* Ag3SbSe2S2 (C2): r2SCAN+rVV10 formation energy -0.1 eV per atom
* CoTeO3 (Pnma): r²SCAN bulk modulus 101 GPa
* uzonite (As4S5): r2SCAN+rVV10 density 3.36 g/cm³, energy above competing phases 9 meV/atom, cohesive energy 3.23 eV/atom [lab value: density 3.41 g/cm³ (uzonite, from X-ray cell)]
* InZr3N2 (P63/mmc), (10-10) surface: r²SCAN (remark: on (10−10), with the saddle 0.12 eV below the gas) barrier to splitting gaseous NH3 in r2SCAN 0.00 eV
* rocksalt RbF (Fm-3m): r²SCAN volume 22 Å³ per atom [lab value: volume 22.43 Å³/atom (diffraction)]
* Al4BaO7 (Pnma): r²SCAN density 3.66 g/cm³, energy above competing phases 40 meV/atom, cohesive energy 6.31 eV/atom
* FeHg12Mg3S16 (I-43m): HSE06 calculated band gap 1.1 eV
* Rb2TeCl4 (I4/mmm): an optimally tuned hybrid (PBE-based) tuned share of exact exchange at short range 46.3 %, spread of the Wannier function that it's tuned on 4.19 Å²